{"compound": "NbSSe", "space_group": "No. 160", "method": "optB88-vdW", "DOS within ~0.2 eV of E_F [states/eV per atom]": 0.950, "mean Fermi speed [10⁵ m/s]": 2.106}
{"compound": "LuGa2AlS6", "space_group": "No. 146", "system": "biaxially strained by +1.5% in the (0001) plane", "method": "MACE-MPA-0+D3(BJ) (machine-learned potential)", "mean atomic volume [Å³ per atom]": 19.5}
{"compound": "phi-AgIn2", "space_group": "I4/mcm", "system": "+1.6% biaxial strain in the (001) plane, other dimensions held", "method": "LAK", "remark": "doubtful: the k-mesh, or the interpolation on it, may be too coarse", "DOS within ~0.2 eV of E_F [states/eV per atom]": 0.392}
{"compound": "ordered RbBr0.75Cl0.25", "space_group": "No. 229", "system": "same cell size and shape as Cs4Br3Cl", "method": "DFT-PBEsol", "average nearest-neighbor distance [Å]": 3.640, "average distance from the Rb site to its 8 nearest neighbors [Å]": 3.640}
{"compound": "Ge3S2Te", "space_group": "No. 164", "method": "PET-MAD-S 1.6 (machine-learned potential)", "lowest optical phonon frequency at Γ (imaginary shown as negative) [cm⁻¹]": -138.7}
{"compound": "simple cubic Sn", "method": "DFT (LDA)", "remark": "doubtful", "DOS within ~0.2 eV of E_F [states/eV per atom]": 0.556}
{"compound": "ZrSi3C4", "space_group": "No. 156", "method": "DFT-PBE", "electron band mass [mₑ]": 0.65}
{"compound": "HfGeSi2O8", "space_group": "No. 119", "system": "(001) in-plane biaxial strain of -3%, no out-of-plane cell relaxation", "method": "DFT-PBEsol", "remark": "doubtful", "total energy per atom referenced to zero strain [meV per atom]": 30.90}
{"compound": "InTe", "system": "sheet", "method": "PET-OMat-S (machine-learned potential)", "lowest optical phonon frequency at Γ (imaginary shown as negative) [cm⁻¹]": 30.44}
{"compound": "AgP2", "space_group": "P21/c", "system": "+3% shear strain between [001] and [010]", "method": "DFT-PBE", "remark": "without LO-TO splitting", "highest phonon wavenumber at q = 0 (without LO–TO splitting) [cm⁻¹]": 454}
{"compound": "Tl3Mg", "space_group": "P63/mmc", "system": "+1.5% uniaxial strain along [11-20]", "method": "WC", "remark": "doubtful", "DOS within ~0.2 eV of E_F [states/eV per atom]": 0.448}
{"compound": "ZrTaSi2", "space_group": "No. 123", "method": "DFT-PBEsol", "enthalpy of formation [eV atom⁻¹]": -0.40}
{"compound": "fluorite-type CoSi2", "method": "DFT (LDA)", "remark": "without LO-TO splitting", "highest phonon wavenumber at q = 0 (without LO–TO splitting) [cm⁻¹]": 348}
{"compound": "Ru2Co4InAl", "space_group": "R-3m", "method": "WC", "remark": "doubtful: it includes the strain energy of another functional's geometry", "enthalpy of formation [eV atom⁻¹]": 0.08}
{"compound": "WReO6", "system": "sheet", "method": "DFT (LDA)", "remark": "doubtful", "DOS within ~0.2 eV of E_F [states/eV per atom]": 0.247}
{"compound": "Zr2N2O", "space_group": "No. 139", "system": "under 3 GPa", "method": "PET-MAD-S 1.6 (machine-learned potential)", "remark": "without LO-TO splitting", "highest phonon wavenumber at q = 0 (without LO–TO splitting) [cm⁻¹]": 760}
{"compound": "Zr3Ta3Sb4", "space_group": "Amm2", "method": "DFT-PBE", "remark": "doubtful", "DOS within ~0.2 eV of E_F [states/eV per atom]": 0.774}
{"compound": "NbAl5", "space_group": "No. 182", "system": "+1.6% [0001] uniaxial strain", "method": "DFT-r2SCAN", "calculated E_gap [eV]": 0.00}
{"compound": "Pb6SeTe5", "space_group": "No. 164", "method": "LAK", "hole effective mass (harmonic mean over directions) [mₑ]": 0.145}
{"compound": "Sr2MgTeO6", "space_group": "No. 12", "method": "DFT-PBEsol", "electron band mass [mₑ]": 0.44}
{"compound": "AlBNAs", "space_group": "P-6m2", "method": "DFT (LDA)", "electron band mass [mₑ]": 0.24}
{"compound": "GeSiN2O", "space_group": "Cc", "system": "-2% uniaxial strain along [010]", "method": "HSE06@PBE", "calculated E_gap [eV]": 5.38}
{"compound": "BaSrMn2O6", "space_group": "No. 187", "system": "-1.2% [1-100] uniaxial strain", "method": "DFT-r2SCAN", "remark": "not the ground state", "magnetic moment [Bohr magnetons per atom]": 0.60}
{"compound": "ordered W0.5Mo0.5O2", "space_group": "No. 65", "method": "DFT-PBE", "density [g cm⁻³]": 8.509, "average nearest-neighbor distance [Å]": 1.978, "unit cell dimension a [Å]": 7.007, "lattice parameter b [Å]": 7.038, "c lattice constant [Å]": 2.721, "average distance from the Mo site to its 6 nearest neighbors [Å]": 2.039}
{"compound": "LiInO2", "space_group": "No. 166", "method": "PBE+D3", "calculated E_gap [eV]": 2.19, "experiment": "LiInO2 (I41/amd): optical gap = 4.0 eV (from a Tauc plot, at an unstated temperature, by diffuse reflectance, on a powder)"}
{"compound": "ordered AlP0.25As0.75", "space_group": "No. 25", "method": "DFT-r2SCAN", "electron band mass [mₑ]": 0.30}
{"compound": "SiO2", "space_group": "Pna21", "system": "+1.5% biaxial strain in the (001) plane", "method": "vdW-DF2", "electron band mass [mₑ]": 0.56, "experiment": "SiO2 (amorphous): electron mass = 0.5 m_e (film, tunnelling effective mass, thermally grown thin oxide, Fowler-Nordheim tunnelling)"}
{"compound": "MgCu2-type ZrZn2", "method": "DFT-r2SCAN", "DOS within ~0.2 eV of E_F [states/eV per atom]": 1.242}
{"compound": "L12 NbIr3", "method": "DFT-PBEsol", "mean atomic volume [Å³ per atom]": 14.6, "experiment": "volume = 14.72 Å³/atom (diffraction)"}
{"compound": "Cs2FCl", "space_group": "No. 166", "method": "DFT-PBE", "unit cell dimension a [Å]": 4.621, "c lattice constant [Å]": 23.13, "density [g cm⁻³]": 3.729, "average nearest-neighbor distance [Å]": 3.220}
{"compound": "NbMo2S3Se3", "space_group": "No. 156", "method": "DFT (LDA)", "DOS within ~0.2 eV of E_F [states/eV per atom]": 0.287}
{"compound": "Mg2CdZnO4", "space_group": "No. 99", "system": "+1.6% [110] uniaxial strain", "method": "DFT-PBEsol", "unit cell dimension a [Å]": 3.125, "c lattice constant [Å]": 8.732, "density [g cm⁻³]": 5.657, "average nearest-neighbor distance [Å]": 2.088, "minimum distance from O to its nearest neighbors [Å]": 2.028, "longest center-to-vertex distance in the O coordination polyhedron [Å]": 2.364}